Computed values

Crystal & Symmetry & System & Theory & Remark & Result & measured \\
\hline
ZnSb2 & Pna21 & - & DFT-LDA & - & ΔE_f 0.01 eV/atom & - \\
Ba4SbP & P4/mmm & - & r2SCAN meta-GGA & - & (ρλ)_c 41.34 10⁻¹⁶ Ω m² & - \\
Y3PdGa2 & P4/mmm & - & PET-OMat-S (machine-learned potential) & - & ΔE_f -0.70 eV/atom & - \\
CaLa2Cu & P4/mmm & - & HSE06 hybrid DFT & - & calculated band-gap energy 0.00 eV & - \\
NiAs-type PtSn & P63/mmc & (11-20) in-plane biaxial strain of +0.8% & PET-OMAD-S (machine-learned potential) & - & energy difference ΔE with respect to the unstrained lattice 1.489 meV/atom; mean in-plane normal stress in the tension-positive convention 1.467 GPa & - \\
8H-ZnS & P63mc & - & PET-OMAD-S (machine-learned potential) & - & V/N 19.2 Å³ per atom & volume 19.71 Å³/atom (8-layer polytype, diffraction) \\
AuIn3P2Te2 & P-4m2 & - & GGA-PBEsol & - & elastic constant C44 27.63 GPa; VRH Poisson's ratio 0.342; polycrystalline longitudinal sound velocity 3.701 km/s; transverse sound velocity v_t of the polycrystalline aggregate 1.816 km/s; Debye temperature derived from elastic moduli 197.9 K & - \\
tetragonal PtO & - & - & r2SCAN meta-GGA & - & elastic constant C44 39.63 GPa; VRH Poisson's ratio 0.404; polycrystalline longitudinal sound velocity 4.455 km/s; transverse sound velocity v_t of the polycrystalline aggregate 1.789 km/s; Debye temperature derived from elastic moduli 256.8 K & - \\
NaLi2O9 & Imm2 & - & HSE06 hybrid DFT & - & ΔE_f -0.41 eV/atom & - \\
MgTe & P4/nmm & - & MS1 & - & calculated band-gap energy 2.36 eV & MgTe (phase not stated): band gap 3.49 eV \\
C15 TiCo2 & - & (110) in-plane biaxial strain of +3% & r2SCAN meta-GGA & - & D_calc 7.450 g/cm³; mean nearest-neighbor separation 2.448 Å; shortest Ti nearest-neighbour distance 2.703 Å; maximum first-shell bond length around titanium 2.915 Å; strain perpendicular to the (110) plane -2.140 % & - \\
BAl4Sb5 & I-4 & - & GGA-PBEsol & - & static k value 14.0 & - \\
Sn3Si7 & I-4m2 & - & GFN1-xTB (tight binding) & - & V/N 24.9 Å³ per atom & - \\
Ga2Te5 & I4/m & +2.25% uniaxial deformation along [100] & HSE06 hybrid DFT & - & softest optical mode frequency at q = 0 (negative if unstable) 63.29 cm^-1 & - \\
Ti2WRh3 & P4/mmm & - & SevenNet-l3i5 (machine-learned potential) & - & elastic constant C11 279.1 GPa; elastic constant C12 188.0 GPa; elastic constant C13 189.9 GPa; elastic constant C33 300.5 GPa; elastic constant C44 -19.58 GPa & - \\
Cd2Sc3InO8 & R-3m & (0001) in-plane biaxial strain of -1.2% & r2SCAN+D3(BJ) & - & energy difference ΔE with respect to the unstrained lattice 3.247 meV/atom; mean in-plane normal stress in the tension-positive convention -3.335 GPa & - \\
Nb2Mo3 & C2/m & - & HSE06 hybrid DFT & - & softest optical mode frequency at q = 0 (negative if unstable) 150.5 cm^-1 & - \\
Sc4La3GaO12 & P-1 & - & r2SCAN meta-GGA & - & D_calc 5.185 g/cm³; mean nearest-neighbor separation 2.024 Å; unit-cell parameter a 5.659 Å; b-axis length 5.753 Å; c 8.533 Å; ⟨d⟩ from the La site to its 6 NNs 2.441 Å & - \\
La2CuPtAu2Ge4 & C222 & - & HSEsol & - & V/N 19.3 Å³ per atom & - \\
Au2AgSn2 & P3m1 & - & r2SCAN meta-GGA & - & D_calc 10.95 g/cm³; mean nearest-neighbor separation 2.811 Å; unit-cell parameter a 4.512 Å; c 6.360 Å; ⟨d⟩ from the Au site to its 11 NNs 3.112 Å & - \\
In3Ga2N5 & I-4m2 & - & GFN1-xTB (tight binding) & without LO-TO splitting & highest optical phonon frequency at Γ 476 cm^-1 & - \\
InGaSb2 & Cm & - & HSE06 hybrid DFT & - & calculated direct band gap 0.323 eV; harmonic average of the effective mass of holes over crystal directions 0.064 mₑ & Ga0.5In0.5Sb (alloy, F-43m): band gap 0.43 eV, hole mass 0.37 m_e (polycrystal, 1.3e+20 carriers per cm³, 300 K, p-type, infrared reflectivity) \\
Co8N & Fm-3m & - & MACE-MPA-0 (machine-learned potential) & - & polycrystalline longitudinal sound velocity 6.045 km/s; transverse sound velocity v_t of the polycrystalline aggregate 3.375 km/s; Debye temperature derived from elastic moduli 513.6 K & - \\
Mg3TiRh4 & P4/mmm & - & r2SCAN+rVV10 & - & ΔE_f -0.67 eV/atom & - \\
Cs2BaMgI2Br4 & I4/mmm & - & r2SCAN meta-GGA & - & V/N 42.3 Å³ per atom & - \\
WPdNi2 & I-4m2 & - & MACE-MPA-0 (machine-learned potential) & without LO-TO splitting & highest optical phonon frequency at Γ 232 cm^-1 & - \\
TiNbGe & Ima2 & - & GGA-PBEsol & - & electronic density of states near the Fermi level (within about 0.2 eV) 0.641 states/eV per atom; Hill shear modulus 107.2 GPa; Young's modulus E in the Hill approximation 265.1 GPa; intraband plasma frequency ω_p (isotropic average) 3.662 eV; bulk resistivity × MFP, directional mean 13.29 10⁻¹⁶ Ω m²; VRH Poisson's ratio 0.236 & - \\
Ag2LiAsTe2Se2 & C2 & - & HSE06 hybrid DFT & - & ΔE_f -0.30 eV/atom & - \\
Sr3Ga4 & Immm & - & HSE06 hybrid DFT & - & V/N 29.4 Å³ per atom & - \\
Mg3BAsO3 & P63/mmc & - & TPSS & doubtful: it includes the strain energy of another functional's geometry & ΔE_f -1.95 eV/atom & - \\
1T-HfSe2 & P-3m1 & -1.6% uniaxial deformation along [11-20] & PBEsol on HSE06 bands + SOC & - & directionally averaged electron mobility at 300 K 44.03 cm2/V·s; electron mobility parallel to the applied stress at 300 K 75.48 cm2/V·s; average electron mobility perpendicular to the stress at 300 K 28.31 cm2/V·s; p-type carrier mobility at 300 K (orientational average) 108.9 cm2/V·s; longitudinal hole mobility μ_h (along the stress, T = 300 K) 170.0 cm2/V·s; mean hole mobility transverse to the applied stress at 300 K 78.36 cm2/V·s & HfSe2 (P-3m1): electron mobility 1.589 cm²/(V s) (single crystal, Hall mobility, n-type, iodine-transported crystal, Hall effect) \\
Pd2PtSn & P4/mmm & - & HISS & - & Debye temperature derived from elastic moduli 300.9 K & - \\